{"compound": "Tl2Cu3Pd2PtO8", "space_group": "C2/c", "method": "r²SCAN+rVV10", "largest site-resolved magnetic moment [μ_B]": 0.53, "magnetization [T]": 0.00, "energy by which FM order is favored over the best competing order [meV per magnetic atom]": -35}
{"compound": "Mn3GaAs2", "space_group": "Cmcm", "method": "r2SCAN", "remark": "the magnetic order is undecided", "largest site-resolved magnetic moment [μ_B]": 3.43, "magnetization [T]": 0.00, "modulus of the electron spin polarization P(EF) [%]": 0.0, "energy by which FM order is favored over the best competing order [meV per magnetic atom]": -3.5}
{"compound": "HfAuAl", "space_group": "F-43m", "method": "r2SCAN", "cell volume per atom [Å³ per atom]": 20.2}
{"compound": "NaCo3O6", "space_group": "Cmcm", "method": "r²SCAN+U", "formation energy from the elements [eV atom⁻¹]": -1.20}
{"compound": "CoFeS4", "space_group": "P21/c", "method": "r2SCAN", "remark": "metallic, and in good metals electrons carry most of the heat", "average sound velocity vm [km/s]": 4.90, "maximum sound velocity over all directions [km/s]": 7.95, "minimum acoustic velocity v_min over all propagation directions [km/s]": 3.98, "characteristic acoustic impedance of the polycrystalline material [MRayl]": 35.9, "amorphous limit of the lattice thermal conductivity at 300 K from the Cahill model [W m⁻¹ K⁻¹]": 1.26}
{"compound": "Cu2TiGa", "space_group": "Fm-3m", "method": "PBEsol", "constant-volume pressure rise per kelvin at 300 K from DFT-PBEsol [MPa/K]": 5.92}
{"compound": "β-MgAgSb", "experiment": "MgAgSb (I-4c2): Young's modulus 55 GPa (polycrystal, nanostructure, indentation)", "method": "r²SCAN+rVV10", "modulus of rigidity [GPa]": 19, "E [GPa]": 53}
{"compound": "SrLu2O4", "space_group": "Fd-3m", "method": "r2SCAN", "cell volume per atom [Å³ per atom]": 15.9}
{"compound": "CeCdF6", "space_group": "Pmn21", "method": "r2SCAN", "formation energy from the elements [eV atom⁻¹]": -3.43}
{"compound": "ZrReNi2B2", "space_group": "Cmmm", "method": "r2SCAN", "theoretical density [g/cm³]": 10.14, "formation energy ΔEcp relative to the most competing phases [meV atom⁻¹]": 101, "E_coh [eV atom⁻¹]": 6.32, "DOS at the Fermi level [per eV per atom]": 0.37}
{"compound": "RbTaOF4", "space_group": "C2/m", "method": "r²SCAN+rVV10", "cell volume per atom [Å³ per atom]": 15.3}
{"compound": "Cs2ThBr6", "space_group": "Fm-3m", "method": "r2SCAN", "theoretical density [g/cm³]": 4.47, "formation energy ΔEcp relative to the most competing phases [meV atom⁻¹]": -90, "E_coh [eV atom⁻¹]": 3.80}
{"compound": "Si3KrO6", "space_group": "R-3m", "method": "r2SCAN", "theoretical smallest valence-to-conduction band separation at the same k-point [eV]": 6.38}
{"compound": "IrF5", "space_group": "C2/c", "method": "r2SCAN", "cell volume per atom [Å³ per atom]": 13.5}
{"compound": "Li2Mg5Ni3O10", "space_group": "P-1", "method": "r2SCAN", "modulus of rigidity [GPa]": 112, "E [GPa]": 273}
{"compound": "Ba2CaBi2", "space_group": "Cmc21", "method": "HSE06", "theoretical smallest valence-to-conduction band separation at the same k-point [eV]": 1.45}
{"compound": "Cs2Tl3Zn2F9", "space_group": "I4/mmm", "method": "HSE06", "theoretical smallest valence-to-conduction band separation at the same k-point [eV]": 4.99}
{"compound": "Lu4O5S", "space_group": "P-3m1", "method": "PBE", "theoretical density [g/cm³]": 9.43, "formation energy ΔEcp relative to the most competing phases [meV atom⁻¹]": 54, "E_coh [eV atom⁻¹]": 6.80}
{"compound": "KTlTe2", "space_group": "I222", "method": "r²SCAN+rVV10", "formation energy from the elements [eV atom⁻¹]": -0.64}
{"compound": "RbCaCrF5", "space_group": "Pmmm", "method": "r²SCAN+U+rVV10", "largest site-resolved magnetic moment [μ_B]": 2.92, "magnetization [T]": 0.00, "energy by which FM order is favored over the best competing order [meV per magnetic atom]": -18}
{"compound": "Ba2CrPaO6", "space_group": "Fm-3m", "method": "r2SCAN", "largest site-resolved magnetic moment [μ_B]": 2.41, "magnetization [T]": 0.00, "energy by which FM order is favored over the best competing order [meV per magnetic atom]": -9}
{"compound": "TaBS", "space_group": "P-3m1", "method": "r²SCAN+rVV10", "theoretical density [g/cm³]": 8.83, "E_coh [eV atom⁻¹]": 6.95, "DOS at the Fermi level [per eV per atom]": 0.15}
{"compound": "Er2CuGe4O12", "space_group": "P-1", "method": "PBE", "remark": "4f moments left out", "magnetic moment [μB/atom]": 0.00}
{"compound": "LiRhV2O6", "space_group": "Pnnm", "method": "r2SCAN", "formation energy from the elements [eV atom⁻¹]": -2.09}